Simulation summary

## La5As4S (Immm)
isotropic Eliashberg theory in r2SCAN results
superconducting temperature by isotropic Eliashberg theory: 0.0 K

## RbScO2 (P6_3/mmc)
r2SCANh results
electronic permittivity: 3.60
lowest optical vibration at Γ: 70 cm⁻¹
highest vibration at Γ, with the longitudinal shift: 614 cm⁻¹

## MgBe2Se3 (Cmc2_1)
an optimally tuned hybrid (PBE-based, with a spin-orbit correction) results
calculated excess of the least direct gap over the band gap, by the optimally tuned hybrid: 0.10 eV

## ZnMnTeO6 (P-31c)
r2SCAN+U results
largest atomic moment: 2.59 μB
magnetisation: 0.00 T
lead of parallel spins over the best other order: -2 meV per magnetic atom

## CsLaZnTe3 (Cmcm)
AMSET without the carriers' screening of phonons (r2SCAN's bands fitted to HSE06's, with spin-orbit coupling) results
mobility of holes at 900 K by AMSET: 3 cm²/(V s)
peak power factor with holes at 900 K by AMSET: 3.0 μW/(cm K²)
Seebeck coefficient with 10¹⁹ holes per cm³ at 900 K by AMSET: 449 μV/K
peak figure of merit with holes at 900 K for an assumed lattice: 0.24
mobility of holes at 900 K by AMSET along the second-best axis: 1 cm²/(V s)
rate at which polar phonons scatter holes in the pure crystal at 900 K: 611.2 per ps

## PbZrO4 (P2/c)
PBE0 results
remark: without LO-TO splitting
top optical phonon: 717 cm⁻¹

## Ni2In3 (P-3m1), (01-12) surface plane, non-spin-polarized
r2SCAN results
work function: 4.6 eV

## PbTe3 (P4/mmm)
r2SCAN+rVV10 results
net moment: 0.0 μB per atom

## BaCuO2 (Cmcm)
r2SCAN results
calculated band gap: 1.0 eV

## Be2TeSe (I-42d)
r2SCAN results
remark: without LO-TO splitting
top optical phonon: 569 cm⁻¹

## InAlN2 (Pmc2_1)
r2SCAN+rVV10 with independent particles and HSE06's gap, at 589 nm results
birefringence at 589 nm, if that lies below the direct gap: 0.050
refractive index at 589 nm, if that lies below the direct gap: 2.37

## tetragonal BiOCl (P4/nmm)
HSE06+D3 results
calculated least direct gap: 4.19 eV
density: 8.02 g/cm³
energy above competing phases: -119 meV/atom
lab value: smallest direct gap = 3.5 eV (298 K, optical absorption), density = 7.72 g/cm³ (tetragonal, 298 K)

## Sc3InS6 (R3)
G0W0 with spin-orbit coupling results
calculated band gap: 2.7 eV

## CaPd2Si (Pnma)
r2SCAN results
volume: 18 Å³ per atom

## NiVO4 (C2/m)
r2SCAN results
density: 4.39 g/cm³
energy above competing phases: 60 meV/atom
cohesive energy: 5.30 eV/atom

## columbite-type MgNb2O6
PBE0 results
energy of formation: -2.9 eV per atom
lab value: formation enthalpy = -2576 kJ/mol (powder, DSC heat of reaction of MgO with Nb2O5)

## Sr2Ni5Zn5 (Pmmm), (012) surface plane, non-spin-polarized
r2SCAN results
work function: 3.3 eV

## Cd2AsI (I-42d)
r2SCAN results
density: 5.20 g/cm³
energy above competing phases: 0 meV/atom
cohesive energy: 1.96 eV/atom

## TiW2Re (Immm)
r2SCAN, with independent particles results
film's extinction coefficient k at 193 nm: 3.33
film's refractive index n at 193 nm: 1.25
thickness for an optical density of 3 at 193 nm: 32 nm

## HfV2O6 (C2/m)
r2SCANh results
energy of formation: -3.0 eV per atom

## BaMg5Au3 (Cmcm), (021) surface plane
r2SCAN results
surface energy: 0.8 J/m²

## MnCoSi4 (I4/m)
r2SCAN results
density: 4.91 g/cm³
energy above competing phases: 193 meV/atom
cohesive energy: 4.56 eV/atom
states at Fermi level: 0.26 per eV per atom

## ScCu3Ga2 (P6_3/mmc), (10-14) surface plane
r2SCAN results
surface energy: 1.4 J/m²

## Ag2MgSiS4 (I-42m)
r2SCAN+rVV10 results
shear modulus: 17 GPa
Young's modulus: 46 GPa